DFT results

With MN15-L, we obtain for CuF<sub>6</sub>Rb<sub>2</sub>Tl (Fm-3m, No. 225) a calculated bandgap of 0.00 eV.
Calculations on Ca2UCdO6 (Fm-3m) with HSE06 yield a ΔE<sub>f</sub> of -2.54 eV atom⁻¹.
Calculations on ordered In<sub>0.6</sub>Al<sub>0.4</sub>P<sub>0.2</sub>Sb<sub>0.8</sub> (C2, No. 5) (+1.5% biaxial strain in the (001) plane) with evGW@r2SCAN yield a calculated bandgap of 1.08 eV.
With PBEsol, we obtain for Fe2IrB3 (R32) an elastic stiffness coefficient c<sub>33</sub> of 687.7 GPa, an elastic stiffness coefficient c<sub>44</sub> of 198.8 GPa, a Poisson's ratio (Hill) of 0.292, a v<sub>L</sub> (polycrystal) of 7.045 km s⁻¹, an aggregate shear-wave velocity V<sub>S</sub> of 3.819 km s⁻¹ and a θ<sub>D</sub> from elastic constants of 613.5 K.
With MACE-MPA-0+D3(BJ) (machine-learned potential), we obtain for Xe (Im-3m, No. 229) a volume of 63.9 A^3/atom.
With r2SCAN, we obtain for Ag<sub>2</sub>B (P6<sub>3</sub>/mmc, No. 194) a volume of 14.2 A^3/atom.
With PBEsol, we obtain for As<sub>3</sub>CsHgO<sub>6</sub> (R3, No. 146) a volume of 20.0 A^3/atom.
Calculations on orthorhombic Cd<sub>2</sub>O<sub>4</sub>Sn with SevenNet-l3i5 (machine-learned potential) yield a volume of 13.3 A^3/atom. Measurements on it find a volume of 12.51 Å³/atom (diffraction).
Calculations on ordered NaZn<sub>1.5</sub>Cd<sub>2.5</sub>PAs<sub>2</sub> (Fmm2, No. 42) with r2SCAN yield a reciprocal of the direction-averaged inverse hole effective mass of 0.245 m_e.
With rev-vdW-DF2, we obtain for AuBi<sub>2</sub>CuO<sub>2</sub>S<sub>2</sub> (P-4m2, No. 115) (on the lattice of AgCuBi2O2S2) (remark: doubtful: the gap is so narrow that the bands may be inverted) an average electron effective mass of 0.24 m_e.
With PBEsol, we obtain for ordered Si<sub>0.5</sub>Ge<sub>0.5</sub> (P-6m2, No. 187) (+1.5% biaxial strain in the (10-10) plane) a volume of 21.9 A^3/atom.
With vdW-DF-cx, we obtain for CCdN<sub>2</sub> (R-3m, No. 166) (-2.4% biaxial strain in the (0001) plane) an average electron effective mass of 0.71 m_e.
Calculations on La2Cu2AlInGa4 (Pmm2) with r2SCAN+rVV10+SOC yield a DOS near E<sub>F</sub> (about ±0.2 eV) of 0.263 states/eV per atom.
Calculations on ordered Sr<sub>0.5</sub>Ca<sub>0.5</sub>Sn<sub>2</sub>O<sub>5</sub> (P1, No. 1) with rigid-ion Morse (force field) yield a wavenumber of the lowest-lying optical phonon at the Brillouin zone centre (negative if imaginary) of 70.63 cm-1.
With PBEsol, we obtain for FeMn<sub>8</sub>MoTi<sub>10</sub> (I4/mmm, No. 139) a volume of 12.9 A^3/atom.
Calculations on Ag<sub>2</sub>BiCl<sub>4</sub>S<sub>2</sub>Sb (Amm2, No. 38) with rev-vdW-DF2 yield a ΔE<sub>f</sub> of -0.70 eV atom⁻¹.
With SevenNet-l3i5+D3(BJ) (machine-learned potential), we obtain for AlO<sub>8</sub>Sc<sub>3</sub>Zn<sub>2</sub> (R-3m, No. 166) a G<sub>H</sub> of 72.28 GPa, a Young's modulus (Voigt–Reuss–Hill average) of 188.2 GPa, an elastic stiffness coefficient c<sub>11</sub> of 265.3 GPa, an elastic stiffness coefficient c<sub>12</sub> of 117.4 GPa, an elastic stiffness coefficient c<sub>13</sub> of 96.42 GPa and an elastic stiffness coefficient c<sub>33</sub> of 272.8 GPa.
With HSE06, we obtain for Sn2Cd2SeTe3 (R-3m) (remark: doubtful: it includes the strain energy of another functional's geometry) a ΔE<sub>f</sub> of -0.36 eV atom⁻¹.
With rVV10, we obtain for hexagonal close-packed Ar a volume of 34.6 A^3/atom.
Calculations on SrCu3O4 (Pm-3n) with r2SCAN yield a ΔE<sub>f</sub> of -1.29 eV atom⁻¹.
Calculations on ordered MgCu<sub>2</sub>Si<sub>0.5</sub>Ge<sub>0.5</sub>S<sub>3</sub>Se (Cm, No. 8) (at 10 GPa) with r2SCAN yield an average electron effective mass of 0.37 m_e.
Calculations on Ru<sub>6</sub>SbSi (P4/mmm, No. 123) with r2SCAN (remark: doubtful: it relaxed to a cell whose proportions differ from the given one's by over 8%) yield a ΔE<sub>f</sub> of 0.12 eV atom⁻¹.
Calculations on Ni2CoSi (F-43m) with MACE-MPA-0 (machine-learned potential) yield an elastic stiffness coefficient c<sub>11</sub> of 222.3 GPa, an elastic stiffness coefficient c<sub>12</sub> of 228.4 GPa and an elastic stiffness coefficient c<sub>44</sub> of 117.7 GPa.
With r2SCAN, we obtain for Pd<sub>7</sub>Sn<sub>3</sub> (C2/m, No. 12) (+2% biaxial strain in the (001) plane) a DOS near E<sub>F</sub> (about ±0.2 eV) of 0.407 states/eV per atom, an elastic strain energy of 6.417 meV per atom and an average in-plane normal stress (+ tensile, − compressive) of 3.207 GPa.